Computed values

## Fe8Co2Si (iron cobalt silicide) in C2/m, no. 12, (101) surface
r²SCAN results
surface energy per unit area: 2.55 J/m²

## Ca-Zn-Al compound Ca2Zn12Al5 in R-3m, no. 166
LDA results
elastic shear modulus: 45 GPa
Young's modulus (Y): 115 GPa

## In-Ga-Bi compound In3GaBi4 in P-43m, no. 215, (100) surface
RPBE results
remark: on (100), C next to In, O to Bi and In
dissociative adsorption barrier of gas-phase CO2 (RPBE): 2.378 eV
ETS for CO2 dissociation in RPBE: 2.38 eV

## Ga2Cu2TeS3 in C2, no. 5
r2SCAN+rVV10 results
volume: 20.3 A^3/atom

## VGe2 (vanadium germanide) in P6222, no. 180
r²SCAN results
largest site-resolved magnetic moment: 0.44 Bohr magnetons
saturation magnetic polarisation Js: 0.11 T
magnitude of the spin polarization at the Fermi level: 34 %
energy advantage of parallel spin alignment over the best alternative arrangement: 8 meV per magnetic atom

## wurtzite CdTe
HSE06+D3 results
volume: 33.5 A^3/atom
lab value: CdTe (F-43m): volume = 34.01 Å³/atom (diffraction)

## Ge32NSe31 in Pm-3m
r²SCAN results
theoretical electronic band gap: 0.00 eV

## Cs4HfSe4 (cesium hafnium selenide) in I-42m, no. 121
r2SCAN+rVV10 results
net magnetization: 0.00 Bohr magnetons per atom

## α-Hf2O(PO4)2 in C2/m
a search for hops corrected in HSE06 (with a learned potential, which alone relaxed some or all structures) results
HSE06-calculated migration energy Em of Cu_i along the easiest route: 0.752 eV

## Li2Ni3Si3O10 in C2/c
r2SCAN+U results
K0: 110 GPa

## CdSiF6 in R-3
r²SCAN results
formation energy: -3.09 eV atom⁻¹

## Zr-Mn-Fe compound ZrMnFe in Cmcm, no. 63
r²SCAN results
density: 7.14 g cm⁻³
ΔE vs. competing phases: 72 meV/atom
energy of cohesion: 4.64 eV atom⁻¹
DOS at EF: 0.82 per eV per atom

## InTbGe2O7 in C2/c, no. 15
r²SCAN results
K0: 139 GPa

## CaTi2O5 (calcium titanium oxide) in Pbam, no. 55
r²SCAN results
formation energy: -3.41 eV atom⁻¹

## PdSc7Hf16N16 in Fmmm
PBEsol results
density: 10.60 g cm⁻³
ΔE vs. competing phases: 196 meV/atom
DOS at EF: 0.43 per eV per atom

## α'-Sr2SiO4
HSE06 results
theoretical minimum direct band gap: 6.24 eV

## Co-Al compound CoAl6 in C2/c, no. 15
r²SCAN results
elastic shear modulus: 44 GPa
Young's modulus (Y): 118 GPa

## LaAlGe in I41md
r2SCAN+rVV10 results
elastic shear modulus: 56 GPa
Young's modulus (Y): 135 GPa

## CrHf15O32 (chromium hafnium oxide) in P1, no. 1
r²SCAN results
formation energy: -3.66 eV atom⁻¹

## CdZnS2 (cadmium zinc sulfide) in I-42d, no. 122
HSE06 results
theoretical minimum direct band gap: 2.60 eV
theoretical band gap in the presence of spin-orbit coupling: 2.58 eV

## La4SbTe3 in I4/mmm, no. 139
r2SCAN+rVV10 results
elastic shear modulus: 29 GPa
Young's modulus (Y): 76 GPa

## BaVO3 in P-3m1
r²SCAN results
elastic shear modulus: 65 GPa
Young's modulus (Y): 165 GPa

## Ca-La-Bi compound CaLa2Bi2 in P4/mbm, no. 127
PBEsol results
density: 7.45 g cm⁻³
ΔE vs. competing phases: -7 meV/atom
DOS at EF: 0.41 per eV per atom

## GdInO3 (gadolinium indium oxide) in Ibca, no. 73
r²SCAN results
density: 7.35 g cm⁻³
ΔE vs. competing phases: 61 meV/atom
energy of cohesion: 5.72 eV atom⁻¹

## MgAg2SiS4(230) in Pc, no. 7
r²SCAN results
remark: perhaps lowered by a distortion
surface energy per unit area: 0.41 J/m²

## Tl3CoN6O12 in Fm-3, no. 202
r2SCAN+rVV10 results
elastic shear modulus: 14 GPa
Young's modulus (Y): 37 GPa

## In2V2O7 (indium vanadium oxide) in C2/m, no. 12
r2SCAN+U+rVV10 results
remark: the magnetic order is undecided
net magnetization: 0.18 Bohr magnetons per atom

## HAsO3 in P21/c, no. 14
HSE06 results
net magnetization: 0.00 Bohr magnetons per atom

## Gd2CF2 in P-3m1
r²SCAN results
K0: 119 GPa

## K3AgCl4O16 in Pm, no. 6, no spin
HSE06 results
theoretical minimum direct band gap: 5.81 eV
density: 2.79 g cm⁻³

## NiTi2O5 (nickel titanium oxide) in Cmcm, no. 63
r²SCAN results
density: 4.34 g cm⁻³
ΔE vs. competing phases: 34 meV/atom
energy of cohesion: 6.29 eV atom⁻¹

## Co-Ir-Be compound CoIrBe2 in Fm-3m, no. 225
r²SCAN results
formation energy: -0.42 eV atom⁻¹